Simulation summary

compound  symmetry  case  functional  remark  highest zone-center phonon [cm⁻¹]  experimental value
Cs2Rb2BeAsP  R3m  +0.75% biaxial strain in the (0001) plane  GGA-PBEsol  without LO-TO splitting  812  -
BaLa2SnO6  R3, no. 146  [0001] axis strained uniaxially by -1.5%  r²SCAN  without LO-TO splitting  571  -
Cd4S3Te  R3m, no. 160  -  PET-OMAD-S (machine-learned potential)  without LO-TO splitting  292  -
Ag4NiZn3  P4/mmm, no. 123  -  GGA-PBEsol  without LO-TO splitting  206  -
ZrCoGe2  P4/nmm  -  GGA-PBEsol  without LO-TO splitting  312  -
WMo2Cr  F-43m, no. 216  -2.25% equibiaxial strain in (001), other strain components zero  BEEF-vdW  without LO-TO splitting  280  -
BiAsSe3  R3m, no. 160  pressurized to 3 GPa  r2SCAN+D3(BJ)  without LO-TO splitting  228  -
Sr3TaN3  Cmcm, no. 63  constrained to the Ca3TaN3 lattice  r²SCAN  without LO-TO splitting  846  -
BTaO4  F-43m, no. 216  -  HSE  without LO-TO splitting  1179  -
AuAs  P4/nmm, no. 129  -  r2SCAN+rVV10  without LO-TO splitting  164  -
cubic calcium metasilicate perovskite  -  +1.5% isotropic strain within the (110) plane  optPBE-vdW  without LO-TO splitting  685  -
Ni2CuAl3  Cmmm, no. 65  pressurized to 10 GPa  HSE  without LO-TO splitting  373  -
Cd3ZnTe4  I-42m, no. 121  -  r²SCAN  without LO-TO splitting  168  -
Zr3GeSn2  P3m1  -  HSE  without LO-TO splitting  235  -
In3P2As  I-4m2  -  MACE-MPA-0 (machine-learned potential)  without LO-TO splitting  313  -
FeB-type HfSi  Pnma  -  PET-OMAD-S (machine-learned potential)  without LO-TO splitting  396  -
InAl3Sb4  Pmm2, no. 25  -  GGA-PBEsol  without LO-TO splitting  324  -
MgWS4  P2/c, no. 13  -  PET-OMAD-S (machine-learned potential)  without LO-TO splitting  440  -
NaAlPH  P6_3mc, no. 186  -  HSE  without LO-TO splitting  1665  -
NbCoSi  F-43m, no. 216  -  PET-OMat-S (machine-learned potential)  without LO-TO splitting  320  -
Cu2CdSnTe4  I-42m, no. 121  [100] axis strained uniaxially by +1.5%  PET-MAD-S 1.6 (machine-learned potential)  without LO-TO splitting  180  unstrained Cu2CdSnTe4 (I-42m): highest zone-centre phonon = 196 cm⁻¹ (powder, Raman)
ScZrZnCd  I4/mmm, no. 139  constrained to the YZrZnCd lattice  r²SCAN  without LO-TO splitting  208  -
BaHfBi2  R-3m, no. 166  +2% equibiaxial strain in (0001), other strain components zero  GGA-PBEsol  without LO-TO splitting  116  -
Sn7C  Pm, no. 6  [001]–[010] shear strain: +5.4%  GGA-PBEsol  without LO-TO splitting  523  -
NbCu5  F-43m, no. 216  pressurized to 6 GPa  GGA-PBEsol  without LO-TO splitting  422  -
Mg3HgTe4  Cmmm, no. 65  -  SevenNet-l3i5 (machine-learned potential)  without LO-TO splitting  206  -
LiSnP  R-3m, no. 166  -  SevenNet-0 (machine-learned potential)  without LO-TO splitting  350  -
Mg2HgZn3Te6  P3m1, no. 156  -  GGA-PBEsol  without LO-TO splitting  283  -
La2GaAl2Ge  P-6m2  +1% biaxial strain in the (0001) plane, other dimensions held  SevenNet-0 (machine-learned potential)  without LO-TO splitting  285  -
TaHf2AlB8  P6/mmm, no. 191  -  PET-OMAD-S (machine-learned potential)  without LO-TO splitting  863  -
Ga3B2As5  R3m, no. 160  -  GGA-PBEsol  without LO-TO splitting  644  -
Sc3Zr2TiCo6  Cmmm, no. 65  +1.2% isotropic strain within the (001) plane  PET-OMat-S (machine-learned potential)  without LO-TO splitting  286  -